Simulation summary

Mg3InN3 (P4/mmm) was studied in r2SCAN meta-GGA, where its atomic volume equals 12 Å3/atom.
MgCu4Sn (F-43m) was studied in MACE-MPA-0 (machine-learned potential), where its atomic volume equals 15 Å3/atom.
Within r2SCAN meta-GGA, AuAlSiSe4 (I-4) is found to have an atomic volume of 24 Å3/atom.
Within r2SCAN meta-GGA, Al5P2As2Sb (R3m) (at 1.5 GPa) is found to have an atomic volume of 23 Å3/atom.
Within HISS, TaFeRh2 (P4/mmm) (remark: doubtful: it relaxed to a cell whose proportions differ from the given one's by over 8%) is found to have an atomic volume of 14 Å3/atom.
Within r2SCAN meta-GGA, Ba4ZnCuO6 (C2/m) is found to have an atomic volume of 17 Å3/atom.
CdIn2SiO6 (R-3) was studied in r2SCAN meta-GGA, where its atomic volume equals 11 Å3/atom.
Within r2SCAN meta-GGA, Nb8Ni3Ru (C2/m) is found to have an atomic volume of 16 Å3/atom.
Within DFT-LDA, MgCuZnCdSe4 (I-4) (at 4 GPa) is found to have an atomic volume of 22 Å3/atom.
Within r2SCAN meta-GGA, InAl3P3Sb (Pmm2) (-3% (001) biaxial strain) is found to have an atomic volume of 23 Å3/atom.
Rb2SnCd2Te4 (C2/m) was studied in MS0, where its atomic volume equals 37 Å3/atom.
In experiments on unstrained CaS (Fm-3m), the volume is 23.03 Å³/atom (diffraction). Within r2SCAN meta-GGA, CaS (P63/mmc) (+0.5% uniaxial strain along [11-20]) is found to have an atomic volume of 24 Å3/atom.
Within PET-OMat-S (machine-learned potential), HfIn2Sn (I-4m2) is found to have an atomic volume of 23 Å3/atom.
Within PET-OMat-S (machine-learned potential), MoTi8 (I4/mmm) is found to have an atomic volume of 17 Å3/atom.
Within GFN1-xTB (tight binding), TiPtS2Se2 (P-3m1) (at 4.5 GPa) (remark: doubtful: it relaxed to a cell whose proportions differ from the given one's by over 8%) is found to have an atomic volume of 17 Å3/atom.
Within r2SCAN meta-GGA, Ru2Cu (P63/mmc) is found to have an atomic volume of 13 Å3/atom.